Computed values

Crystal	Space group	Case	Method	Remark	Result	experiment
CoNi2B3	C2/m	under an applied pressure of 3 GPa	r2SCAN	-	near-Fermi-level density of states (DOS, window half-width ≈ 0.4 eV) 0.337 states/eV per atom	-
TiPd5	F-43m	-	PET-OMat-S (machine-learned potential)	-	mean atomic volume 16.1 Å3/atom	-
ordered Hf0.5Ti0.5N	P4/mmm	under an applied pressure of 6 GPa	PET-OMat-S (machine-learned potential)	without LO-TO splitting	highest-frequency Γ mode without LO–TO splitting 555 cm^-1	-
hcp Ag	-	under biaxial strain of -3.6% in the (0001) plane	EAM (force field)	-	mean atomic volume 16.3 Å3/atom	unstrained Ag (P63/mmc): volume 17.81 Å³/atom (diffraction)
ordered Mg0.6Zn0.4S	Immm	[010] axis strained uniaxially by -2%	PBEsol	-	E_strain 3.081 meV atom⁻¹; uniaxial stress (tension positive) -2.943 GPa	-
ordered Zr0.25Hf0.75O2	Cm	-	SevenNet-l3i5 (machine-learned potential)	-	ΔE_f -3.46 eV atom⁻¹	-
NbC	F-43m	+0.75% uniaxial strain along [111]	PBE	-	a 4.833 angstrom; mass density 6.172 g cm⁻³; average nearest-neighbor distance 2.092 angstrom; shortest C–X distance (X in the first shell) 2.092 angstrom; longest center-to-vertex distance in the C coordination polyhedron 2.097 angstrom; mean transverse strain ε_trans -0.252 %	unstrained NbC (cubic, Fm-3m): density 7.82 g/cm³ (theoretical (fully dense))
InGaAl2S6	R3	-	MACE-MPA-0+D3(BJ) (machine-learned potential)	-	incompressibility 96 GPa	-